Calculated properties

Task: estimate the r2SCAN meta-GGA result for an iron-for-ruthenium substitution in thorium ruthenium boride ThRu2B2 [Fddd, No. 70] (with 12.5% iron).
Answer: lattice constant a 6.452 Å, lattice constant b 8.982 Å, lattice constant c 10.07 Å, mean distance from the doped site to its 4 nearest neighbours 2.014 Å and change in volume per atom -1.850 %

Q: What does PET-MAD-S 1.6 (machine-learned potential) give for Pb2SSe2Sn [P3m1, No. 156] (remark: without LO-TO splitting)?
A: The highest zone-center phonon is 189 cm⁻¹.

Task: estimate the GLLB-SC result for BGaPSb [I212121, No. 24] (remark: doubtful: the gap is so narrow that the bands may be inverted).
Answer: hole mass (harmonic mean over directions) 0.188 m_e

Task: estimate the vdW-DF result for an antimony-for-tellurium substitution in MoSeTe [P63mc, No. 186] (1 of 8 replaced) (remark: doubtful: it includes the strain energy of another functional's geometry).
Answer: substitution energy 1.15 eV

Q: What does r2SCAN meta-GGA give for a film with its surfaces parallel to the (100) planes of manganese iron boride MnFeB2 (approximately 7 Å thick, indexed in the ordered unit cell, with Os on the outermost Fe sites)?
A: The magnetic moment is 0.87 μB per atom.

Task: estimate the PET-MAD-S 1.6 (machine-learned potential) result for ordered In0.6Al0.4As0.8Sb0.1P0.1 [P1, No. 1].
Answer: volume 26.4 Å³ per atom

Task: estimate the DFT-LDA result for a freestanding sheet of ordered GaTe0.5Se0.5 [R3m, No. 160] (4 ML) (remark: doubtful).
Answer: ionization energy 4.55 eV

Task: estimate the DFT-LDA result for a neutral vacancy on the aluminum sublattice (site 1 of 3) in Al3Ga3PSb5 [P3m1, No. 156] (36-atom supercell).
Answer: mean outward shift of the defect site's first shell of neighbours -0.096 Å and largest shift of a host atom 0.786 Å

Q: What does HSE06 hybrid DFT give for a carbon-for-nitrogen substitution (site 2 of 2) in β-trisilicon tetranitride [P63/m, No. 176] (with 12.5% carbon) (remark: doubtful)?
A: The net spin moment of the cell is 0.200 μB and the largest spin moment on one atom is 0.091 μB.

Q: What does DFT (PBEsol) give for LaAlO3 [Imma]?
A: The volume is 10.8 Å³ per atom.
Experiment gives LaAlO3 (Pm-3m) a volume of 11.08 Å³/atom (diffraction).

Task: estimate the r2SCAN meta-GGA result for the (1 1 0) surface of RhAl3 intermetallic [P4/mmm, No. 123] (film 10.1 angstroms in thickness) (remark: doubtful: it includes the strain energy of another functional's geometry).
Answer: surface energy 1.67 J/m²

Task: estimate the PET-OMat-S (machine-learned potential) result for the magnesium beryllium cadmium telluride Mg2BeCd2Te5 [R3m, No. 160].
Answer: shear modulus (Hill average) 13.66 GPa, Young's modulus (Hill average) 36.46 GPa, elastic constant C11 53.85 GPa, elastic constant C12 26.26 GPa, elastic constant C13 25.21 GPa and elastic constant C33 71.68 GPa